Calculated properties

GGA-PBE predicts that a neutral H interstitial in Sn2S3Se (Ima2) (24-atom cell, from the pure elements) has an E_form of 0.40 eV. GGA-PBE predicts that TiHfCN (P4/mmm) has a lowest optical phonon frequency at Γ (imaginary shown as negative) of 218.9 cm-1. SevenNet-0 (machine-learned potential) predicts that ordered Ga0.25Al0.75As0.5Sb0.5 (Pm) has an isotropic shear modulus μ (Hill approximation) of 21.21 GPa, an aggregate Young's modulus Y (VRH) of 56.09 GPa, a VRH Poisson's ratio of 0.322, a Vickers hardness predicted by an empirical model of 3.203 GPa, an aggregate compressional wave velocity VP of 4.358 km/s and a shear sound speed (polycrystalline) of 2.233 km/s. r²SCAN gives Tl3AsSe2S (Cm) an atomic volume of 29.4 Å³ per atom. GGA-PBE predicts that the Hf(Li)[0] defect in Li2HfF6 (P-31m) (27-atom cell) (remark: doubtful) has a maximum spin magnetic moment on a single atom of 0.394 μ_B. GGA-PBEsol predicts that ordered Cd0.5Zn0.5S(11-20) surface (R3m) (5.9 Å film) has an EA of 3.92 eV. GGA-PBEsol gives NiP2O6 (P-31m) (remark: not the ground state) a maximum spin magnetic moment on a single atom of 1.632 μ_B. GGA-PBEsol gives ordered Ge0.25Si0.75(11-20) surface (P3m1) (3.9 Å film, hydrogen-capped) an ionization potential (IP) of 5.57 eV. MACE-MPA-0 (machine-learned potential) gives RuPtO4(100) surface (Cmmm) (6.4 Å film) a surface energy of 0.91 J/m^2. As measured, Mn5O8 (C2/m) has an ordered moment of 3.8 μB (for Mn, 9 K, neutron powder diffraction). GGA-PBE gives Mn5O8 (C2/m) a maximum spin magnetic moment on a single atom of 3.575 μ_B. GGA-PBE predicts that TiSnS4 (Imma) has an atomic volume of 22.5 Å³ per atom. SevenNet-0 (machine-learned potential) predicts that Na2ClF(110) surface (P4/mmm) (5.3 Å film) has a surface energy of 0.11 J/m^2. PBEsol+D3(BJ) gives the (010) surface of Cd2HgSeTe2 (Imm2) (9.2 Å film) an EA of 4.36 eV. HSE06@PBE predicts that Si2GeN4(010) surface (P21/m) (5.9 Å film) has an ionization potential (IP) of 7.00 eV. PBE+D3(BJ) predicts that Cd4TeSe3 (P-43m) has a bulk modulus of 46 GPa. AM05 gives KFe2As2(101) surface (I4/mmm) (3.6 Å film) a mean density of states in a window of roughly ±0.2 eV centred on EF of 0.639 states/eV per atom, a degree of spin polarisation around EF of -74.33 % and a maximum spin magnetic moment on a single atom of 2.177 μ_B.